Simulation summary

Calculations on CuAu-ordered InGaSb2 (P-4m2) with DFT-PBE yield a ρ of 5.353 g/cm^3, an average nearest-neighbor distance of 2.753 Å, an a of 4.540 Å, a lattice parameter c of 6.443 Å and an average Sb-site bond length (4 nearest neighbors) of 2.785 Å. With DFT-PBE, we obtain for Mg4SnSe4Te (R3m) a ρ of 4.689 g/cm^3, an average nearest-neighbor distance of 2.811 Å, an a of 4.020 Å, a lattice parameter c of 50.05 Å and an average Mg-site bond length (6 nearest neighbors) of 2.810 Å. Measurements on unstrained MnTi2O4 (spinel, Fd-3m) find a density of 4.37 g/cm³ (pycnometry). Calculations on spinel MnTi$_2$O$_4$ (+1.5% uniaxial strain along [110]) with DFT-PBEsol yield a ρ of 4.686 g/cm^3, an average nearest-neighbor distance of 1.995 Å, a minimum first-shell coordination distance d$_{min}$ of Mn of 1.978 Å, a first-shell Mn bond distance (max.) of 1.979 Å and a mean strain normal to the load axis of -0.552 %. Measurements on AlLuO3 (Pnma) find a density of 8.4 g/cm³ (298 K, Ce-activated). With DFT-PBE, we obtain for AlLuO$_3$ (C2/m, #12) a ρ of 6.288 g/cm^3, an average nearest-neighbor distance of 1.915 Å, an a of 15.64 Å, a cell length b of 3.225 Å, a lattice parameter c of 5.522 Å and a lattice parameter β (conventional cell) of 108.6 °. With DFT-PBEsol, we obtain for the potassium chromium bismuth oxide KCrBi2O7 (C2, No. 5) a ρ of 5.348 g/cm^3, an average nearest-neighbor distance of 1.987 Å, an a of 9.087 Å, a cell length b of 7.638 Å, a lattice parameter c of 6.111 Å and a lattice parameter β (conventional cell) of 114.6 °. As measured, GaAs (P63mc) has a = 3.989, c = 6.564 Å (powder). As measured, GaAs (phase not stated) has a density of 5.317 g/cm³ (4 K). Calculations on wurtzite GaAs (P63mc) with DFT-PBEsol yield a ρ of 5.305 g/cm^3, an average nearest-neighbor distance of 2.447 Å, an a of 3.988 Å, a lattice parameter c of 6.574 Å and an average As-site bond length (4 nearest neighbors) of 2.450 Å. With DFT-PBE, we obtain for the lead hafnium ruthenium oxide Pb2HfRuO6 (P4/mmm, No. 123) a ρ of 9.708 g/cm^3, an average nearest-neighbor distance of 2.182 Å, an a of 4.071 Å, a lattice parameter c of 8.153 Å and an average Pb-site bond length (12 nearest neighbors) of 2.880 Å. Calculations on SnHf$_2$CGe$_2$ (P3m1, #156) with rev-vdW-DF2 yield a ρ of 8.199 g/cm^3, an average nearest-neighbor distance of 2.425 Å, an a of 3.272 Å, a lattice parameter c of 13.82 Å and an average distance from the Hf site to its first coordination shell of 2.521 Å. Calculations on Pb$_7$C$_3$Ge$_4$ (R3m, #160) with DFT-PBE yield a ρ of 7.787 g/cm^3, an average nearest-neighbor distance of 2.522 Å, an a of 4.203 Å, a lattice parameter c of 74.31 Å and an average distance from the Pb site to its first coordination shell of 2.608 Å. When TiO2 (C2/m) is measured, the density is 3.73 g/cm³ (TiO2(B), monoclinic) and a = 12.197, b = 3.754, c = 6.535 Å (on the paper's own axes). With DFT-r2SCAN, we obtain for TiO$_2$-B a ρ of 3.699 g/cm^3, an average nearest-neighbor distance of 1.856 Å, an a of 12.21 Å, a cell length b of 3.744 Å, a lattice parameter c of 6.560 Å and a lattice parameter β (conventional cell) of 107.0 °. As measured, PbNb0.5Fe0.5O3 (alloy, rhombohedral perovskite, R3m) has a density of 8.47 g/cm³ (ceramic, 298 K, X-ray density, X-ray diffraction). With DFT-PBEsol, we obtain for Pb2FeNbO6 (Pmm2) (spins alternating (100) planes) a ρ of 8.361 g/cm^3 and an average nearest-neighbor distance of 2.003 Å. Calculations on CuGeSTe (R3m) with DFT-PBEsol yield a ρ of 6.487 g/cm^3, an average nearest-neighbor distance of 2.577 Å, an a of 3.753 Å, a lattice parameter c of 18.62 Å and an average Cu-site bond length (3 nearest neighbors) of 2.431 Å. Calculations on Ce$_2$ZnZrO$_6$ (Fm$\bar{3}$m, #225) with DFT-PBE yield a ρ of 6.606 g/cm^3, an average nearest-neighbor distance of 2.192 Å, an a of 8.122 Å and an average Zn-site bond length (6 nearest neighbors) of 2.019 Å. Calculations on Pb$_3$ZrHf$_2$O$_9$ (P4mm, #99) with DFT-PBEsol yield a ρ of 9.442 g/cm^3, an average nearest-neighbor distance of 2.133 Å, an a of 4.107 Å and a lattice parameter c of 12.65 Å. Calculations on CdZnO$_2$ (P$\bar{4}$m2, #115) with DFT-PBE yield a ρ of 5.981 g/cm^3, an average nearest-neighbor distance of 2.069 Å, an a of 3.424 Å, a lattice parameter c of 4.968 Å and an average Cd-site bond length (4 nearest neighbors) of 2.221 Å. With rVV10, we obtain for WSTe (P3m1) a ρ of 8.472 g/cm^3, an average nearest-neighbor distance of 2.590 Å, an a of 3.419 Å, a lattice parameter c of 26.60 Å and an average distance from the W site to its first coordination shell of 2.559 Å. With DFT-PBEsol, we obtain for In$_2$B$_3$As$_2$Sb$_3$ (Cm, #8) a ρ of 6.345 g/cm^3, an average nearest-neighbor distance of 2.285 Å, an a of 12.01 Å, a cell length b of 3.397 Å, a lattice parameter c of 11.17 Å and a lattice parameter β (conventional cell) of 116.8 °. Calculations on Ti3Nb5C4 (P3m1) with DFT-PBE yield a ρ of 6.683 g/cm^3, an average nearest-neighbor distance of 2.292 Å, an a of 3.079 Å, a lattice parameter c of 19.86 Å and an average distance from the Nb site to its first coordination shell of 2.775 Å. Calculations on KLaZr$_2$O$_6$ (Fm$\bar{3}$m, #225) with DFT-PBEsol yield a ρ of 5.411 g/cm^3, an average nearest-neighbor distance of 2.232 Å, an a of 8.244 Å and an average Zr-site bond length (6 nearest neighbors) of 2.061 Å. Calculations on La$_2$YTaO$_7$ (Cmmm, #65) with DFT-r2SCAN yield a ρ of 6.764 g/cm^3, an average nearest-neighbor distance of 2.151 Å, an a of 7.506 Å, a cell length b of 11.02 Å, a lattice parameter c of 3.917 Å and an average Y-site bond length (8 nearest neighbors) of 2.512 Å. With r²SCAN+D3(BJ), we obtain for PbHgTe$_2$ (P3m1, #156) (remark: doubtful) a ρ of 7.183 g/cm^3. Experiment gives CoSe (P63/mmc) a density of 7.65 g/cm³ (NiAs type) and a = 3.629, c = 5.301 Å (NiAs type). With DFT-PBEsol, we obtain for CoSe (P63/mmc) a ρ of 8.176 g/cm^3, an average nearest-neighbor distance of 2.419 Å, an a of 3.559 Å, a lattice parameter c of 5.108 Å and an average Co-site bond length (6 nearest neighbors) of 2.419 Å. Calculations on Ba2CaSn3O9 (Amm2) with DFT-PBE yield a ρ of 6.373 g/cm^3, an average nearest-neighbor distance of 2.207 Å, an a of 4.132 Å, a cell length b of 5.855 Å, a lattice parameter c of 17.55 Å and an average distance from the Sn site to its first coordination shell of 2.065 Å. With rev-vdW-DF2, we obtain for SnBiScTe4 (R3m) a ρ of 6.514 g/cm^3, an average nearest-neighbor distance of 3.013 Å, an a of 4.314 Å, a lattice parameter c of 41.89 Å and an average Sc-site bond length (6 nearest neighbors) of 2.972 Å. Calculations on In$_2$BAlN$_4$ (I$\bar{4}$2m, #121) with DFT-PBE yield a ρ of 5.816 g/cm^3, an average nearest-neighbor distance of 1.809 Å, an a of 4.467 Å, a lattice parameter c of 9.256 Å and an average B-site bond length (4 nearest neighbors) of 1.642 Å. Calculations on Hf$_2$CSe$_2$ (I4/mmm, #139) with r²SCAN+D3(BJ) yield a ρ of 7.897 g/cm^3, an average nearest-neighbor distance of 2.421 Å, an a of 4.367 Å, a lattice parameter c of 11.62 Å and an average Se-site bond length (4 nearest neighbors) of 2.777 Å. Experiment gives YVO3 (Pnma) a = 5.282, b = 5.589, c = 7.55 Å (orthorhombic distorted perovskite (GdFeO3 type), C-type orbital order, 65 K, Pbnm setting, neutron powder diffraction, on the paper's own axes). Calculations on YVO$_3$ (Pnma, #62) (started as P21/c) with DFT-PBEsol yield a ρ of 5.706 g/cm^3, an average nearest-neighbor distance of 2.033 Å, an a of 5.581 Å, a cell length b of 7.530 Å, a lattice parameter c of 5.203 Å and a d$_{min}$(V–any atom) of 1.981 Å. Calculations on CdSnO$_2$ (P4mm, #99) with rev-vdW-DF2 yield a ρ of 6.277 g/cm^3, an average nearest-neighbor distance of 2.223 Å, an a of 3.972 Å, a lattice parameter c of 4.411 Å and an average O-site bond length (4 nearest neighbors) of 2.227 Å. With DFT-PBE, we obtain for Ti$_3$Ag (Pm$\bar{3}$m, #221) (+2% biaxial strain in the (001) plane) a ρ of 6.001 g/cm^3, an average nearest-neighbor distance of 2.887 Å, a minimum first-shell coordination distance d$_{min}$ of Ag of 2.887 Å, a first-shell Ag bond distance (max.) of 2.955 Å and a strain component in the direction normal to (001) of -2.787 %. Calculations on SnCdGe$_2$N$_4$ (Cm, #8) with DFT-PBEsol yield a ρ of 6.654 g/cm^3, an average nearest-neighbor distance of 1.929 Å, an a of 8.846 Å, a cell length b of 5.664 Å, a lattice parameter c of 5.163 Å and a lattice parameter β (conventional cell) of 123.5 °. In experiments on CuAlO2 (rhombohedral, R-3m), the density is 5.104 g/cm³ (X-ray). With DFT-PBE, we obtain for CuAlO$_2$ (P3m1, #156) a ρ of 4.440 g/cm^3, an average nearest-neighbor distance of 1.837 Å, an a of 3.077 Å, a lattice parameter c of 5.588 Å and an average Al-site bond length (4 nearest neighbors) of 1.828 Å. Experimentally, RuSi (Pm-3m) has a density of 8.5 g/cm³ (β, B2) and a = 2.909 Å (CsCl type). With DFT-PBEsol, we obtain for CsCl-type RuSi (Pm$\bar{3}$m, #221) a ρ of 8.660 g/cm^3, an average nearest-neighbor distance of 2.524 Å, an a of 2.915 Å and a d$_{min}$(Ru–any atom) of 2.524 Å.